DFT results

formula, symmetry, case, functional, remark, result, measured
HfZnMgO₄, Cm, -, r²SCAN, doubtful: two programs disagree under PBEsol, refractive index at 193 nm 2.466, -
Al₇N₅P₂, I4̄m2, -, r²SCAN, -, formation energy from the elements -1.2 eV atom⁻¹, -
AlCr₂VB₄, Pmmm, -, MS1, -, theoretical band gap Eg 0.0 eV, -
IrTa₂Ge₂, P4/mbm, -, r²SCAN, -, electronic density of states near the Fermi level (within about 0.2 eV) 0.737 states/eV per atom, -
Ga₂U, P6/mmm, -, GGA-PBEsol, doubtful: the cell's symmetry or starting geometry may have kept it from a lower structure, formation energy from the elements -0.1 eV atom⁻¹, "formation enthalpy = -121 kJ/mol (give or take 0.062, at 298 K, by liquid gallium solution calorimetry)"
P₄SeO₇, P1̄, at p = 8 GPa, rev-vdW-DF2, -, longest O bond length in the first coordination shell 1.727 Å; ΔV/V -21.74 %, -
GaAlZr₆N₂, Amm2, -, GGA-PBEsol, -, formation energy from the elements -1.1 eV atom⁻¹, -
Ca₂SrBaAs₂O, I4mm, -, GGA-PBEsol, -, harmonic mean of the directional hole effective masses 0.243 m0, -
AgNi₃Al₄, P4̄m2, +0.8% [001] uniaxial strain, SCAN+rVV10, -, electronic density of states near the Fermi level (within about 0.2 eV) 0.326 states/eV per atom, -
Ti4NbN4, I4/m, -, HSE, -, formation energy from the elements -1.6 eV atom⁻¹, -
Nb6Mg3Ag, Amm2, -, DFT-LDA, -, electronic density of states near the Fermi level (within about 0.2 eV) 0.752 states/eV per atom, -
Nb6WSi, Pm-3, -, r²SCAN, -, ν_VRH 0.321; polycrystalline P-wave velocity 5.709 km/s; shear sound speed (polycrystalline) 2.934 km/s; elastic-constant Debye temperature TD 379.4 K, -